Computed values

LaInGeN2O2 (P3m1)
functional: rSCAN
remark: doubtful: it includes the strain energy of another functional's geometry
formation energy: -1.1 eV/atom

AlSiGe2C3N (Pm)
functional: PET-MAD-S 1.6+D3(BJ) (machine-learned potential)
formation energy: -0.2 eV/atom

YGaF6 (Fm-3m)
functional: LDA
formation energy: -3.6 eV/atom

BaLa2Fe (R-3m)
functional: PET-OMat-S (machine-learned potential)
formation energy: 0.2 eV/atom

Sc4Sb3Se (Cmmm)
functional: LAK
remark: doubtful: it includes the strain energy of another functional's geometry
formation energy: -1.1 eV/atom

FrCrTe2 (R-3m)
functional: MS2
formation energy: -0.6 eV/atom

Ti2VRuN4 (P-6m2)
functional: r2SCAN
formation energy: -1.0 eV/atom

AuRhGeS4 (Imma)
functional: LDA
remark: doubtful: it includes the strain energy of another functional's geometry
formation energy: -0.6 eV/atom

Sc2PdGa2 (P4/mbm)
functional: r2SCAN
formation energy: -0.8 eV/atom

B5P2AsSb2 (Imm2)
functional: PBEsol
formation energy: 0.1 eV/atom

V2Re2Mo3 (C2/m)
functional: LAK
remark: doubtful: it includes the strain energy of another functional's geometry
formation energy: -0.2 eV/atom

Sc3PTe2 (C2/c)
functional: r2SCAN
formation energy: -1.5 eV/atom

Ta2NbWSe8 (Pmm2)
functional: r2SCAN+rVV10
formation energy: -0.9 eV/atom

TlAlW2O8 (P-3m1)
functional: rSCAN
remark: doubtful: it includes the strain energy of another functional's geometry
formation energy: -2.4 eV/atom

K2TaNbO6 (Fm-3m)
functional: r2SCAN
formation energy: -2.8 eV/atom

Cd2Sn2AsSb3 (C2)
functional: r2SCAN
formation energy: -0.1 eV/atom

MgCdZn2S4 (R3m)
functional: LAK
remark: doubtful: it includes the strain energy of another functional's geometry
formation energy: -1.2 eV/atom

TaPd3 (Pmmn)
functional: LDA
formation energy: -0.5 eV/atom
expt.: TaPd3 (I4/mmm): formation enthalpy -144.4 kJ/mol (direct synthesis calorimetry at 1473 K)

HfSe2I2 (P-1)
functional: PET-MAD-S 1.6+D3(BJ) (machine-learned potential)
formation energy: -1.1 eV/atom

MoTi4N5 (I4/mmm)
functional: HSE06
formation energy: -1.5 eV/atom

B3 MgS
functional: PBEsol
formation energy: -1.4 eV/atom
expt.: MgS (Fm-3m): formation enthalpy -346 kJ/mol (298.15 K)

MoPt2Se3Te3 (P3m1)
functional: SCAN+rVV10
formation energy: -0.3 eV/atom

SrAu4Bi4 (I4/m)
functional: LDA
formation energy: -0.2 eV/atom

Ga2Al2BAs5 (R3m)
functional: HSE06
formation energy: -0.3 eV/atom